Calculated properties

r²SCAN run on Ge5SSe3Te in #160, Sn-for-Ge substitution (next to 3 S), 1 in 20 finished: lattice constant a = 3.966 Å, lattice constant c = 53.37 Å, mean distance from the doped site to its 3 nearest neighbours = 2.739 Å, change in volume per atom = 1.012 %
r²SCAN run on Nb2WSi6 in C222, Al substituting for Si (next to 2 Nb, 9 Si and 3 W), 4.17% Al finished: lattice constant a = 4.729 Å, lattice constant b = 8.261 Å, lattice constant c = 6.542 Å, mean distance from the doped site to its 14 nearest neighbours = 2.832 Å, change in volume per atom = 0.528 %
r²SCAN run on La3IrIn3Sn2 in #157 finished: lattice constant a = 7.778 Å, lattice constant c = 4.607 Å
r2SCAN+rVV10 run on SnSb2Te4 in R-3m, Nb substituting for Sn, 1 in 4 finished: lattice constant a = 4.326 Å, lattice constant c = 41.72 Å, mean distance from the doped site to its 6 nearest neighbours = 2.927 Å, change in volume per atom = -1.169 %
r²SCAN run on CaYAuSn in #216, Zr-for-Ca substitution, 12.5% Zr finished: lattice constant a = 7.384 Å, mean distance from the doped site to its 8 nearest neighbours = 2.988 Å, change in volume per atom = -0.803 %
HSE06 run on Li3NbO4 in #31 finished: lattice constant a = 6.492 Å, lattice constant b = 5.595 Å, lattice constant c = 4.946 Å
r²SCAN run on Y2Sc2O in #123 finished: lattice constant a = 5.095 Å, lattice constant c = 4.220 Å
r²SCAN run on Sr3InO in #51 finished: lattice constant a = 9.382 Å, lattice constant b = 3.981 Å, lattice constant c = 9.020 Å
r²SCAN run on palmierite-type Ba3Nb2O8 in #166 finished: lattice constant a = 6.062 Å, lattice constant c = 21.36 Å [observed: a = 6.048, c = 21.289 Å (diffraction)]
r²SCAN run on Cd6SSe2Te3 in Pmm2 finished: lattice constant a = 4.465 Å, lattice constant b = 13.41 Å, lattice constant c = 6.271 Å
r²SCAN run on Ag7Cu2 in #12 finished: lattice constant a = 9.549 Å, lattice constant b = 2.896 Å, lattice constant c = 11.36 Å
r²SCAN run on Hg2OCl in #2 finished: lattice constant a = 5.957 Å, lattice constant b = 6.713 Å, lattice constant c = 9.610 Å
r²SCAN run on infinite-layer SrCuO2 in #123, Ga-for-Cu substitution, 1 in 8 finished: lattice constant a = 3.929 Å, lattice constant c = 3.435 Å, mean distance from the doped site to its 4 nearest neighbours = 1.916 Å, change in volume per atom = 0.782 %
r²SCAN run on ZrTeS4, ultrathin sheet finished: lattice constant a = 3.743 Å, lattice constant b = 6.589 Å, height between the outermost atoms = 2.943 Å
r²SCAN run on Na2Li2CaBi2 in #166, Sn-for-Bi substitution, 1 in 8 finished: lattice constant a = 4.958 Å, lattice constant c = 26.09 Å, mean distance from the doped site to its 3 nearest neighbours = 2.833 Å, change in volume per atom = -0.344 %
PBEsol run on PrNi2Ge2 in #139, Sr-for-Pr substitution, 1 in 5 finished: lattice constant a = 4.104 Å, lattice constant c = 9.699 Å, mean distance from the doped site to its 18 nearest neighbours = 3.233 Å, change in volume per atom = 1.122 %
r²SCAN run on TiMoSi4 in #12 finished: lattice constant a = 13.75 Å, lattice constant b = 3.494 Å, lattice constant c = 7.068 Å, density = 5.009 g/cm³, mean distance to the nearest neighbour = 2.476 Å, β of the conventional cell = 90.11 °
r²SCAN run on Sr2CuO3 in #71 finished: lattice constant a = 3.510 Å, lattice constant b = 3.927 Å, lattice constant c = 12.60 Å [observed: a = 12.709, b = 3.914, c = 3.499 Å (orthorhombic, linear Cu-O chains, powder X-ray diffraction, on the paper's own axes)]
r²SCAN run on TiCuAl in #187 finished: lattice constant a = 4.186 Å, lattice constant c = 2.895 Å, density = 5.230 g/cm³, mean distance to the nearest neighbour = 2.550 Å, shortest distance between two atoms = 2.417 Å
r²SCAN run on AgAlO2 in #33, Co-for-Ag substitution, 1 in 8 finished: lattice constant a = 5.415 Å, lattice constant b = 6.898 Å, lattice constant c = 5.373 Å, mean distance from the doped site to its 4 nearest neighbours = 2.091 Å, change in volume per atom = -1.488 %
r²SCAN run on MgCuSi in #157 finished: lattice constant a = 6.284 Å, lattice constant c = 3.972 Å
r2SCAN+D3(BJ) run on In3Ga5Se4S4 in #6 finished: lattice constant a = 8.408 Å, lattice constant b = 3.756 Å, lattice constant c = 13.08 Å, density = 4.721 g/cm³, mean distance to the nearest neighbour = 2.416 Å, β of the conventional cell = 104.5 °
r²SCAN run on W5Cr3N8 in #156 finished: lattice constant a = 2.976 Å, lattice constant c = 23.54 Å
r²SCAN run on FePt3 in #123, Pd-for-Pt substitution (site 1 of 2), 1 in 24 finished: lattice constant a = 3.900 Å, lattice constant c = 3.849 Å, mean distance from the doped site to its 12 nearest neighbours = 2.745 Å, change in volume per atom = -0.087 %